DFT-LDA predicts that trigonal Ge3Si (space group P3m1, trigonal) (+3.6% strain along the [11-20] axis, no transverse cell relaxation) has a calculated band gap of 0.00 eV.
rev-vdW-DF2 gives laitakarite (Bi4Se3) a formation energy of -0.28 eV/atom.
GGA-PBEsol gives orthorhombic LuAlZr2O7 (space group Imma, orthorhombic) a formation energy of -3.04 eV/atom.
PBE+D3(BJ) predicts that CuBiH4 (space group Cmmm) (at 4 GPa) has a change in volume of -7.206 %.
GLLB-SC predicts that monoclinic PbGa2O4 (space group Cc, monoclinic) ((001)-plane biaxial strain: -1.5%) has a hole mass (harmonic mean over directions) of 2.164 m_e.
PW91 predicts that NaTlH4N2 (space group Pm) (at 3 GPa) has a calculated band gap of 1.16 eV.
DFT-LDA gives trigonal W2SSe2Te (space group P3m1, trigonal) (P3m1-type order, 10% pairs of dissimilar atoms) (remark: doubtful: it includes the strain energy of another functional's geometry) an energy relative to the P3m1 order with 0% unlike pairs of 4.768 meV/atom.
DFT-LDA gives rhombohedral YGaAl2O6 (space group R32, rhombohedral) (R32-type order, 100% pairs of dissimilar atoms) (remark: doubtful: it includes the strain energy of another functional's geometry) a formation energy of -3.02 eV/atom.
GW (G₀W₀@PBE) predicts that rhombohedral MoAsBr (space group R3m, rhombohedral) has a calculated band gap of 0.70 eV.
GGA-PBEsol predicts that hexagonal Hf5GaSn3 (space group P63/mcm, hexagonal) has a volume of 20.2 Å³/atom.
HSE06@PBE predicts that trigonal GeSi3O8 (space group P321, trigonal) ((0001)-plane biaxial strain: +2%) has a calculated band gap of 6.37 eV.
Experimentally, LiRuGa2 (Fm-3m) has a volume of 14.03 Å³/atom (diffraction). PET-MAD-S 1.6 (machine-learned potential) gives LiRuGa2 (space group Fm-3m) a volume of 13.5 Å³/atom.